Computed values

tetragonal barium dioxide (I4/mmm), [110]–[001] shear strain: +3%; PBEsol (remark: without LO-TO splitting); top optical phonon: 915 cm-1; vs measured: unstrained BaO2 (I4/mmm): highest zone-centre phonon 843 cm⁻¹ (powder, Raman)
Mo3Ag (Pm-3m); LDA (remark: without LO-TO splitting); top optical phonon: 244 cm-1
scandium indium aluminum nitride ScInAlN3 (P3m1); PBEsol (remark: without LO-TO splitting); top optical phonon: 663 cm-1
Al2PSb (R3m); PBEsol (remark: without LO-TO splitting); top optical phonon: 427 cm-1
Cd2HgS3 (P3m1); PBEsol (remark: without LO-TO splitting); top optical phonon: 291 cm-1
BGaP2 (P-4m2); PBEsol (remark: without LO-TO splitting); top optical phonon: 677 cm-1
B2 WMo; PBEsol (remark: without LO-TO splitting); top optical phonon: 189 cm-1
rock-salt calcium monotelluride (Fm-3m); PBEsol (remark: without LO-TO splitting); top optical phonon: 162 cm-1
vanadium tungsten silicide VWSi4 (P4/mmm); PBEsol (remark: without LO-TO splitting); top optical phonon: 435 cm-1
CaCP2 (R-3m); PET-OMat-S (machine-learned potential) (remark: without LO-TO splitting); top optical phonon: 1256 cm-1
HfZrB2 (P4/mmm); MACE-MPA-0 (machine-learned potential) (remark: without LO-TO splitting); top optical phonon: 339 cm-1
Ga2AlNAs2 (I-4m2), -1% biaxial strain in the (001) plane; PBEsol (remark: without LO-TO splitting); top optical phonon: 466 cm-1
AlB2-type scandium diboride; PBE (remark: without LO-TO splitting); top optical phonon: 750 cm-1
palladinite (palladium monoxide); RPBE (remark: without LO-TO splitting); top optical phonon: 544 cm-1; vs measured: highest zone-centre phonon 651 cm⁻¹ (single crystal, polarized Raman scattering)
hexagonal close-packed elemental magnesium, (0001) plane strained biaxially by +1%; SevenNet-l3i5 (machine-learned potential) (remark: without LO-TO splitting); top optical phonon: 220 cm-1; vs measured: unstrained Mg (hcp, P63/mmc): highest zone-centre phonon 7.23 THz (290 K, Γ3+ mode, from force-constant fit to measured phonon data)
Li2MgTl intermetallic (Fm-3m); PBEsol (remark: without LO-TO splitting); top optical phonon: 321 cm-1